Simulation summary

compound	space group	system	functional	result	lab value
tetragonal ZrOS	P4/nmm	-	HSE06	theoretical smallest direct gap 1.616 eV	-
monoclinic Pb₄Mg₂S₃Se₃	C2/m	-	HSE06	theoretical smallest direct gap 1.139 eV	-
HfTiGe2O8	Pmmm	-	HSE06	theoretical smallest direct gap 2.933 eV	-
CsRbH2I4	I422	-	vdW-DF3-opt2	theoretical smallest direct gap 3.806 eV	-
orthorhombic Mg₃SSe₂	Immm	-2% biaxial strain in the (001) plane	LDA	theoretical smallest direct gap 1.748 eV	-
orthorhombic GeAsSe	Pnna	+2.25% uniaxial strain along [010]	HSE06+D3(BJ)	theoretical smallest direct gap 2.427 eV	-
t-Se	-	+1.5% uniaxial strain along [1-100], other dimensions held	HSE06+D3	theoretical smallest direct gap 2.447 eV	unstrained Se (P3221): smallest direct gap 1.95 eV (at an unstated temperature)
monoclinic In₂TiF₆	C2/m	-	HSE06	theoretical smallest direct gap 2.429 eV	-
AgAlSnSe4	I-4	-	r2SCAN+D3(BJ)-ATM+SOC	theoretical smallest direct gap 1.499 eV	-
tetragonal ZrGeO₄	I4₁/amd	-	HSE06	theoretical smallest direct gap 6.313 eV	-
tetragonal Al₃As₂Sb	I4̄m2	at 6 GPa	HSE06	theoretical smallest direct gap 1.936 eV	-
SnGe2Se6	C2/c	-	HSE12	theoretical smallest direct gap 2.452 eV	-
GaAl3N4	R3m	at 12 GPa	GW (G0W0 from HSE06)	theoretical smallest direct gap 5.534 eV	Al0.75Ga0.25N (alloy, wurtzite, P63mc): band gap 5.25 eV (film, 300 K, deep-UV photoluminescence)
rhombohedral K₃ScCl₆	R3̄	-	HSE12	theoretical smallest direct gap 6.419 eV; shear modulus (Hill average) 7.10 GPa; Young's modulus (Hill average) 18.63 GPa; elastic constant C11 29.37 GPa; elastic constant C12 14.09 GPa; elastic constant C13 10.09 GPa	-
rock-salt SrO	Fm-3m	+2.25% uniaxial strain along [001]	HSE06	theoretical smallest direct gap 4.815 eV	SrO (Fm-3m): smallest direct gap 5.79 eV (at X, at an unstated temperature, by optical measurements, on a single crystal)
tetragonal Cs₂Ca₂SbBi	P4mm	-	HISS+SOC	theoretical smallest direct gap 1.725 eV; hole mass (harmonic mean over directions) 0.931 m_e; shear modulus (Hill average) 9.46 GPa; Young's modulus (Hill average) 24.02 GPa; elastic constant C11 37.45 GPa; elastic constant C12 4.77 GPa	-
tetragonal CdCN₂	I4̄2d	-	MS2	theoretical smallest direct gap 2.895 eV	-
CaMg2Te3	Immm	-	GW (G0W0 from r2SCAN)	theoretical smallest direct gap 2.789 eV	-
LiNbO3-type ZnTiO₃	-	-	LDA	theoretical smallest direct gap 2.864 eV	ZnTiO3 (R-3): band gap 3.1 eV
FeSi-type RuSi	P2₁3	+1% uniaxial strain along [110], other dimensions held	TPSSh	theoretical smallest direct gap 0.739 eV	unstrained RuSi (P213): band gap 0.26 eV (electrical transport)
cubic Ba₄Po₃S	Pm3̄m	-	r2SCAN	theoretical smallest direct gap 1.938 eV	-
orthorhombic YBi₃O₄Se₂	Amm2	-1% biaxial strain in the (001) plane	HSE06	theoretical smallest direct gap 2.611 eV	-
In3GaP3As	Cm	+1.2% biaxial strain in the (001) plane	DSH	theoretical smallest direct gap 1.098 eV	-
tetragonal Mg₃ZnO₄	P4/mmm	-4.5% uniaxial strain along [100], other dimensions held	vdW-DF-cx	theoretical smallest direct gap 3.792 eV	-
Ca3PIBr2	P4/mmm	on the lattice of Ca3AsIBr2	PBEsol	theoretical smallest direct gap 1.346 eV	-
Pb2Zn2S3Te	Pm	-	HISS	theoretical smallest direct gap 2.678 eV; hole mass (harmonic mean over directions) 0.775 m_e	-
tetragonal BaHfN₂	I4̄2d	on the lattice of BaTiN2	HSE06	theoretical smallest direct gap 3.449 eV	unstrained BaHfN2 (P4/nmm): smallest direct gap 2.18 eV (298 K, diffuse reflectance)
cubic Al₈P₇As	F4̄3m	on the lattice of Ga8P7As	HSE06	theoretical smallest direct gap 2.097 eV	-
tetragonal Sr₂In₂O₅	I4̄2m	-	HLE16	theoretical smallest direct gap 2.893 eV	-
rhombohedral BeZn₃STe₃	R3m	-	PBEsol	theoretical smallest direct gap 1.395 eV	-
rhombohedral Ba₃TiS₄O	R3m	-	HSE06	theoretical smallest direct gap 3.227 eV	-
SrSnHgO2I2	Cm	-	PBEsol+D3(BJ)	theoretical smallest direct gap 2.025 eV	-